{"formula": "SrCdNbN3", "sg": "#9", "xc": "HSE06", "calculated band gap [eV]": 3.09}
{"formula": "RbInSi2S6", "sg": "#1", "xc": "HSE06", "calculated band gap [eV]": 4.07}
{"formula": "Cs2AuF", "sg": "#63", "xc": "G0W0 with spin-orbit coupling", "calculated band gap [eV]": 3.03}
{"formula": "CaMgOsH6", "sg": "#216", "xc": "HSE06", "calculated band gap [eV]": 4.27}
{"formula": "ordered Li2MgGa0.5Al0.5", "sg": "#115", "xc": "PBE", "calculated band gap [eV]": 0.00}
{"formula": "K2Li2ZrSe4", "sg": "#21", "xc": "HSE06", "calculated band gap [eV]": 3.22}
{"formula": "Ge3P2", "sg": "#12", "xc": "HSE06", "calculated band gap [eV]": 1.44}
{"formula": "Tl2HgS2", "sg": "#14", "xc": "HSE06", "calculated band gap [eV]": 1.53}
{"formula": "Cs2S2O5", "sg": "C2/c", "xc": "r2SCAN+rVV10", "calculated band gap [eV]": 4.88}
{"formula": "La3Ga5SiO14", "sg": "P3", "xc": "HSE06", "calculated band gap [eV]": 5.54}
{"formula": "cinnabar-type HgO", "xc": "HSE06", "calculated band gap [eV]": 2.42, "experimental value": "HgO (Pnma): band gap = 2.19 eV (powder, photoconductivity)"}
{"formula": "Zn3(BO3)2", "sg": "#58", "xc": "G0W0 with spin-orbit coupling", "calculated band gap [eV]": 5.57}
{"formula": "ordered Rb0.5K0.5TaO3", "sg": "#123", "xc": "HSE06", "calculated band gap [eV]": 3.71}
{"formula": "LaBN2", "sg": "#36", "xc": "DD-r2SCANH with spin-orbit coupling", "calculated band gap [eV]": 3.46}
{"formula": "defect chalcopyrite ZnGa2Te4", "xc": "DD-r2SCANH with spin-orbit coupling", "calculated band gap [eV]": 1.63, "experimental value": "band gap = 1.35 eV (defect chalcopyrite, 298 K)"}
{"formula": "wolframite-type InNbO4", "xc": "HSE06", "calculated band gap [eV]": 4.81}
{"formula": "BaSrBe2Si2", "sg": "P-3m1", "xc": "HSE06", "calculated band gap [eV]": 0.00}
{"formula": "DyPtGa", "sg": "#62", "xc": "r²SCAN", "remark": "4f levels left out", "calculated band gap [eV]": 0.00}
{"formula": "Pb2O(CO3)", "sg": "P212121", "xc": "HSE06", "calculated band gap [eV]": 4.47}
{"formula": "Hf2N2S", "sg": "#71", "xc": "HSE06", "calculated band gap [eV]": 3.20}
{"formula": "Tb2Si2O7", "sg": "#62", "xc": "r²SCAN", "remark": "4f levels left out", "calculated band gap [eV]": 5.84}
{"formula": "Mo2Ga2C", "sg": "#164", "xc": "r²SCAN", "calculated band gap [eV]": 0.00, "experimental value": "Mo2Ga2C (P63/mmc): band gap = 0 eV (metallic, no gap)"}
{"formula": "CaPt2Ga2", "sg": "#139", "xc": "PBEsol", "calculated band gap [eV]": 0.00}
{"formula": "cristobalite-type BPO4", "sg": "#82", "xc": "HSE06", "calculated band gap [eV]": 9.48}
{"formula": "Rb4NaBi2", "sg": "R-3m", "xc": "HSE06", "calculated band gap [eV]": 0.00}
{"formula": "Na5Sr4Nb7O24", "sg": "R3", "xc": "DD-r2SCANH with spin-orbit coupling", "calculated band gap [eV]": 5.09}
{"formula": "SbSeBr", "sg": "#156", "xc": "r2SCAN+rVV10", "calculated band gap [eV]": 1.07, "experimental value": "SbSeBr (Pnma): band gap = 1.92 eV (single crystal, photoconductivity spectrum)"}
{"formula": "Sn(TeO3)2", "sg": "#4", "xc": "HSE06", "calculated band gap [eV]": 4.75}
{"formula": "InCl3", "sg": "P63/mmc", "xc": "HSE06+D3", "calculated band gap [eV]": 4.34}
{"formula": "Ti3Ag7Ga2", "sg": "#123", "xc": "r2SCAN+rVV10", "calculated band gap [eV]": 0.00}
{"formula": "Li2Cr2O7", "sg": "C2/m", "xc": "HSE06", "calculated band gap [eV]": 3.78}
{"formula": "SrBiO2I", "sg": "#63", "xc": "HSE06", "calculated band gap [eV]": 3.87}